Calculated properties

* AlB3N4 in Pmm2: GFN1-xTB (tight binding) (remark: doubtful: it relaxed to a cell whose proportions differ from the given one's by over 8%) calculated band gap 0.65 eV
* Cd2MnTe3 in Cm, +1% uniaxial strain along [010]: PBEsol calculated band gap 1.09 eV
* wurtzite aluminum monophosphide in P63mc, +2% uniaxial strain along [1-100]: HSE06@PBE calculated band gap 2.50 eV; vs experiment: unstrained AlP (F-43m): band gap = 2.45 eV (300 K, indirect)
* MoO12Re3 in Cmmm: PBE calculated band gap 0.00 eV
* 2H-elemental silicon: HSE06 calculated band gap 1.29 eV; vs experiment: band gap = 1.2 eV (4-layer polytype, optical transmission)
* As2CCa2Y2 in P-6m2: PBEsol calculated band gap 0.00 eV
* BrGe2IP2Sn2, isolated sheet: HSE06 calculated band gap 1.38 eV
* lithium zinc antimonide (LiZnSb) in P63mc, +2.4% uniaxial strain along [010], other dimensions held: LDA calculated band gap 0.22 eV
* MoSeTe in P3m1, -1.5% biaxial strain in the (0001) plane: PBE0@PBE calculated band gap 1.30 eV
* Al3Cu3MoNb in Pm, +1.5% shear strain between [100] and [010]: SCAN calculated band gap 0.00 eV
* Al4C5Zr2 in R-3m, +1.5% biaxial strain in the (0001) plane: optB88-vdW calculated band gap 0.00 eV
* GeMgSSe in R3m: HSE06@PBE calculated band gap 1.49 eV
* Co3GeIrSi3 in R3, at 3 GPa: PBEsol calculated band gap 0.00 eV
* GeO7Sc2Si in Cm, on the lattice of In2GeSiO7: LDA calculated band gap 4.22 eV
* C6Ta5Zr in P-3m1, -1% biaxial strain in the (0001) plane: PBE calculated band gap 0.00 eV
* zinc-blende cadmium(II) selenide in F-43m: HSEsol calculated band gap 1.42 eV; vs experiment: band gap = 1.7 eV (sphalerite, 300 K, direct)
* B6N5P in P-6m2: HSE06@PBE calculated band gap 0.68 eV
* beta-disodium disulfide, +1% uniaxial strain along [0001]: PBE+D4 calculated band gap 1.14 eV
* TaW2 in Fmmm, +2.4% uniaxial strain along [001]: PW91 calculated band gap 0.00 eV
* AlAg in C2/m, -0.5% biaxial strain in the (100) plane: PBE calculated band gap 0.00 eV
* GeHgMg2O4 in R3m: HSE06 calculated band gap 0.00 eV
* cubic trilithium bismuthide in Fm-3m: r2SCAN0 calculated band gap 1.77 eV; vs experiment: band gap = 0.7 eV (thermal gap)
* HfV2O7 in Pa-3, +2.4% biaxial strain in the (111) plane: PBEsol calculated band gap 2.51 eV
* Ge2RbRu2 in Fddd, -2% biaxial strain in the (100) plane: PBE calculated band gap 0.00 eV
* BiLi7O6 in R3: HSEsol calculated band gap 3.37 eV
* FeN2Nb in P-4m2: PBEsol (remark: doubtful) calculated band gap 0.00 eV
* Ga4Mo in Immm, at 8 GPa: PBEsol calculated band gap 0.00 eV
* Cu2O in Pn-3m: LDA calculated band gap 0.65 eV; vs experiment: band gap = 2.17 eV
* Cu3Sn in P-6m2, on the lattice of Au3Sn: r2SCAN calculated band gap 0.00 eV; vs experiment: unstrained Cu3Sn (Cmcm): band gap = 0 eV (metallic, no gap)
* α-dilithium oxide: GW (G₀W₀@PBE) calculated band gap 7.34 eV; vs experiment: optical gap = 6.6 eV (optical absorption)
* Hf3SSe5 in P3m1: GW (G₀W₀@PBE) calculated band gap 0.92 eV
* LiPd in P-6m2, -1.5% biaxial strain in the (10-10) plane: PBEsol calculated band gap 0.00 eV